tetragonal Sn2STe [P4/mmm, no. 123] / MACE-MPA-0 (machine-learned potential) / ΔHf: -0.29 eV atom⁻¹
Co2PdSiO4 [Fmm2] / r2SCAN / atomic volume: 11.7 Å^3/atom
hexagonal Mn3Sn [P63/mmc, no. 194], at 6 GPa / PBEsol+SOC / electronic density of states near the Fermi level (within about 0.2 eV): 1.178 states/eV per atom / maximum site-projected spin moment: 1.594 Bohr magnetons / maximum on-site orbital magnetic moment (absolute value): 0.018 Bohr magnetons; vs observed: Mn3Sn (P63/mmc) at ambient pressure: ordered moment = 3 μB (for Mn, by neutron diffraction)
trigonal Cd2SeTe [P3m1, no. 156] / PBEsol (remark: doubtful: the gap is so narrow that the bands may be crossed or inverted) / theoretical bandgap energy: 0.08 eV
orthorhombic Nb2Ni [Fmmm, no. 69] / PBEsol / vt (polycrystal): 2.759 km s⁻¹ / Debye temperature derived from elastic moduli: 373.7 K
tetragonal Pu3Ga [P4mm, no. 99] / PBEsol / second-order elastic constant C33: 87.66 GPa / second-order elastic constant C44: 45.29 GPa / maximum site-projected spin moment: 3.576 Bohr magnetons / Poisson's ratio from the Hill-averaged bulk and shear moduli: 0.342 / aggregate compressional wave velocity VP: 2.812 km s⁻¹ / vt (polycrystal): 1.377 km s⁻¹
orthorhombic CsRbMnF5 [Pmmm, no. 47] / HSE06 / maximum site-projected spin moment: 3.771 Bohr magnetons
orthorhombic CrPt3As2 [Ibam, no. 72] / r2SCAN+rVV10 (remark: not the ground state) / net spin moment: 0.47 μB per atom
Os4FeGa5 [P4/mmm] / r2SCAN / electronic density of states near the Fermi level (within about 0.2 eV): 0.697 states/eV per atom / spin polarization near the Fermi level: -20.91 % / maximum site-projected spin moment: 2.378 Bohr magnetons
orthorhombic ScGaGe [Cmcm, no. 63] / PET-MAD-S 1.6 (machine-learned potential) / lowest zone-centre optic mode frequency (negative when imaginary): 88.03 cm^-1
monoclinic CoPt3Fe4 [C2/m, no. 12] / SevenNet-l3i5 (machine-learned potential) / lowest zone-centre optic mode frequency (negative when imaginary): 43.82 cm^-1
orthorhombic Nb6Mo5Co [Immm, no. 71] / SOGGA11 / atomic volume: 16.2 Å^3/atom